Calculated properties

When SnSi2Ge3 (space group Imm2, #44) (uniaxial strain ∥ [001]: +0.5%) is calculated with r2SCAN, the calculated band-gap energy is 0.49 eV. We ran GW (G0W0@PBE) on perovskite CsCdF3 ((001)-plane biaxial strain: +2%) and found that its calculated band-gap energy is 5.91 eV. When Mo (space group P63/mmc) is calculated with AM05, the calculated band-gap energy is 0.00 eV. Experimentally, Mo (Im-3m) has a band gap of 0 eV (a metal, no gap). When α-quartz SiO2 (space group P3121) is calculated with MS2, the calculated band-gap energy is 6.29 eV. Measurements on it find a band gap of 9.0 eV (quartz, approximate). We ran PBEsol+SOC on NbMoC2 (space group Pmm2) (-0.5% biaxial strain in the (001) plane) and found that its calculated band-gap energy is 0.00 eV. We ran r2SCAN on WIrAl3 (space group I4mm, #107) and found that its calculated band-gap energy is 0.00 eV. When LiAgB2 (space group P-6m2, #187) (under 6 GPa) is calculated with PBEsol, the calculated band-gap energy is 0.00 eV. We ran HSEsol on diamond (C) and found that its calculated band-gap energy is 5.23 eV. In the lab, C (Fd-3m) shows a band gap of 5.5 eV (diamond). We ran PBE on B2 LaMg (space group Pm-3m) (+1% biaxial strain in the (110) plane) and found that its calculated band-gap energy is 0.00 eV. As measured, unstrained LaMg (Pm-3m) has a band gap of 0 eV (a metal, no gap). We ran rVV10 on ordered Sn0.5Ge0.5O (space group Cm, #8) and found that its calculated band-gap energy is 1.44 eV. When Ca2SrP2O8 (space group R-3m) (+2.4% uniaxial strain along [0001]) is calculated with HSE06@PBE, the calculated band-gap energy is 7.40 eV. We ran r2SCAN on La2ScAlO6 (space group P-6m2) and found that its calculated band-gap energy is 3.65 eV. We ran PBE on AlGeN2 (space group P63/mmc) and found that its calculated band-gap energy is 0.00 eV. When ZrPtS4 (space group P2/m) (-3% biaxial strain in the (100) plane, other dimensions held) is calculated with PBE+rVV10L, the calculated band-gap energy is 0.41 eV. We ran HSE06@PBE on Cs2Pb2Cl3I3 (space group Pmm2, #25) (under 1 GPa) and found that its calculated band-gap energy is 2.30 eV. When Co3PdSi4 (space group R3) (+2% biaxial strain in the (10-10) plane) is calculated with r2SCAN, the calculated band-gap energy is 0.00 eV. We ran r2SCAN on Ti3VSi2Ge2 (space group Pmmm, #47) (under 12 GPa) and found that its calculated band-gap energy is 0.00 eV. We ran PBEsol on C40 CrSi2 (space group P6222) (+2% uniaxial strain along [0001]) and found that its calculated band-gap energy is 0.37 eV. In the lab, unstrained CrSi2 (P6222) shows a band gap of 0.35 eV. We ran PBEsol on cristobalite-type BAsO4 (space group I-4) (+1.5% biaxial strain in the (110) plane) and found that its calculated band-gap energy is 4.34 eV. We ran PBE on ZnHgSeTe (space group R3m) (on the lattice of CdHgSeTe) and found that its calculated band-gap energy is 0.00 eV. When CsPbI3 (space group P4/mbm, #127) is calculated with PBEsol, the calculated band-gap energy is 1.47 eV. We ran LDA on Pt2PdNiSi4 (space group Pm, #6) (under 10 GPa) and found that its calculated band-gap energy is 0.00 eV. We ran PBEsol on Li6NBi (space group P-6m2, #187) and found that its calculated band-gap energy is 0.00 eV. We ran LDA on SrCu2O3 (space group Cmmm, #65) (under 4.5 GPa) and found that its calculated band-gap energy is 0.00 eV. When Hf2SnGeO8 (space group Cmmm, #65) ((001)-plane biaxial strain: +1%) is calculated with LDA, the calculated band-gap energy is 1.82 eV. When ZrPbS (space group P4/nmm, #129) (under 1 GPa) is calculated with r2SCAN, the calculated band-gap energy is 0.00 eV. We ran r2SCAN on ordered Al0.5Ga0.5As (space group P-4m2, #115) ((001)-plane biaxial strain: -1.6%) and found that its calculated band-gap energy is 1.61 eV. We ran AM05 on RbCuAlN2 (space group P-4m2, #115) ((001)-plane biaxial strain: +0.5%) and found that its calculated band-gap energy is 0.00 eV. We ran PBEsol on CaMgW2Se8 (space group I-4, #82) and found that its calculated band-gap energy is 0.00 eV. When Hf3MoC2N2 (space group P4mm) is calculated with SCAN, the calculated band-gap energy is 0.00 eV. When MoCuAl10 (space group R-3, #148) is calculated with r2SCAN, the calculated band-gap energy is 0.00 eV. We ran LDA on Be3ZnTe4 (space group R3m, #160) and found that its calculated band-gap energy is 1.54 eV.